Relaxed structures from a DFT study of 2H-WSe2 (P63/mmc) with O on 1% of the Se sites (3.2×10²⁰ cm⁻³); bulk layered crystal, periodic array of neutral dopants, at the undoped r2SCAN+rVV10 lattice

They can include metastable forms, forms that only their symmetry keeps from distorting, and reference structures, such as a clean host or a free molecule. Many lattices were held, and may come from another functional.

A doped cell (1 O, 99 Se and 50 W atoms), relaxed in r2SCAN+rVV10 on the undoped crystal's lattice:
150
Lattice="0 0 13.1509 16.5001 0 0 8.2501 14.2895 0" pbc="T T T"
Se 1.649 0.952 1.623
Se 4.949 0.954 1.62
Se 8.251 0.954 1.62
Se 11.551 0.952 1.623
Se 14.85 0.956 1.625
Se 3.301 3.81 1.62
Se 6.6 3.811 1.619
Se 9.9 3.81 1.62
Se 13.2 3.808 1.622
Se 16.5 3.808 1.622
Se 4.951 6.669 1.62
Se 8.249 6.669 1.62
Se 11.548 6.667 1.62
Se 14.85 6.667 1.619
Se 18.152 6.667 1.62
Se 6.6 9.528 1.623
Se 9.898 9.527 1.622
Se 13.199 9.527 1.619
Se 16.501 9.527 1.619
Se 19.802 9.527 1.622
Se 8.253 12.383 1.625
Se 11.548 12.386 1.622
Se 14.85 12.387 1.62
Se 18.152 12.386 1.622
Se 21.447 12.383 1.625
W 3.3 1.905 3.29
W 6.6 1.906 3.288
W 9.9 1.905 3.29
W 13.2 1.904 3.293
W 16.5 1.904 3.293
W 4.951 4.763 3.288
W 8.249 4.763 3.288
W 11.549 4.762 3.289
W 14.85 4.762 3.29
W 18.151 4.762 3.289
W 6.6 7.622 3.29
W 9.899 7.621 3.289
W 13.199 7.621 3.288
W 16.501 7.621 3.288
W 19.802 7.621 3.289
W 8.249 10.48 3.293
W 11.549 10.48 3.29
W 14.85 10.48 3.288
W 18.151 10.48 3.29
W 21.451 10.48 3.293
W 9.899 13.337 3.293
W 13.2 13.338 3.289
W 16.501 13.338 3.289
W 19.801 13.337 3.293
W 23.1 13.337 3.287
Se 14.85 0.947 4.961
Se 1.65 0.953 4.961
Se 4.95 0.954 4.958
Se 8.25 0.954 4.958
Se 11.55 0.953 4.961
Se 3.302 3.81 4.958
Se 6.6 3.811 4.957
Se 9.898 3.81 4.958
Se 13.2 3.809 4.959
Se 16.5 3.809 4.959
Se 4.951 6.667 4.958
Se 8.249 6.667 4.958
Se 11.549 6.668 4.957
Se 14.85 6.668 4.956
Se 18.151 6.668 4.957
Se 6.6 9.526 4.961
Se 9.899 9.527 4.959
Se 13.2 9.526 4.956
Se 16.5 9.526 4.956
Se 19.801 9.527 4.959
Se 8.245 12.387 4.961
Se 11.549 12.385 4.959
Se 14.85 12.386 4.957
Se 18.151 12.385 4.959
Se 21.455 12.387 4.961
Se 13.248 1.835 8.213
Se 16.452 1.835 8.213
Se 3.279 1.893 8.194
Se 6.6 1.902 8.191
Se 9.921 1.893 8.194
Se 11.559 4.748 8.185
Se 14.85 4.749 8.18
Se 18.141 4.748 8.185
Se 4.947 4.765 8.191
Se 8.253 4.765 8.191
Se 6.6 7.646 8.194
Se 9.892 7.636 8.185
Se 13.197 7.619 8.177
Se 16.503 7.619 8.177
Se 19.809 7.636 8.185
Se 11.537 10.486 8.18
Se 14.85 10.482 8.177
Se 18.163 10.486 8.18
Se 8.213 10.556 8.213
Se 21.487 10.556 8.213
Se 9.815 13.33 8.213
Se 13.183 13.337 8.185
Se 16.517 13.337 8.185
Se 19.885 13.33 8.213
O 23.1 13.337 8.874
W 11.549 6.668 9.847
W 14.85 6.665 9.844
W 18.151 6.668 9.847
W 13.197 9.528 9.844
W 16.503 9.528 9.844
W 14.85 12.385 9.847
W 14.85 0.839 9.925
W 1.631 0.942 9.875
W 4.941 0.949 9.856
W 8.259 0.949 9.856
W 11.569 0.942 9.875
W 3.293 3.805 9.856
W 6.6 3.811 9.857
W 9.907 3.805 9.856
W 13.213 3.794 9.854
W 16.487 3.794 9.854
W 4.952 6.678 9.856
W 8.249 6.678 9.856
W 6.6 9.548 9.875
W 9.892 9.545 9.854
W 19.808 9.545 9.854
W 8.152 12.441 9.925
W 11.53 12.381 9.854
W 18.171 12.381 9.854
W 21.548 12.441 9.925
Se 3.295 1.902 11.531
Se 6.6 1.901 11.522
Se 9.905 1.902 11.531
Se 13.219 1.902 11.54
Se 16.481 1.902 11.54
Se 4.946 4.765 11.522
Se 8.254 4.765 11.522
Se 11.558 4.761 11.518
Se 14.85 4.765 11.518
Se 18.142 4.761 11.518
Se 6.6 7.627 11.531
Se 9.902 7.629 11.518
Se 13.201 7.621 11.512
Se 16.5 7.621 11.512
Se 19.798 7.629 11.518
Se 8.257 10.497 11.54
Se 11.551 10.478 11.518
Se 14.85 10.478 11.512
Se 18.149 10.478 11.518
Se 21.443 10.497 11.54
Se 9.888 13.322 11.54
Se 13.194 13.331 11.518
Se 16.506 13.331 11.518
Se 19.812 13.322 11.54
Se 23.1 13.337 11.721
